titanite-type CaGe2O5 (C2/c), Sr substituting for Ca, 1 in 4; r2SCAN; unit-cell edge length a: 6.592 Å; b-axis lattice constant: 8.839 Å; unit-cell edge length c: 6.898 Å; average distance from the dopant site to its 7 nearest neighbors: 2.513 Å; change in average atomic volume: 1.358 %
beta-magnesium molybdate (C2/m, monoclinic), phosphorus atom occupying a magnesium lattice site (site 2 of 2), substituted fraction x = 1/4; PBEsol; calculated largest gap near E_F: 1.851 eV; calculated HOMO-LUMO energy gap ΔE_HL: 0.039 eV [measured: undoped MgMoO4 (C2/m): band gap 4.97 eV (single crystal, optical absorption edge)]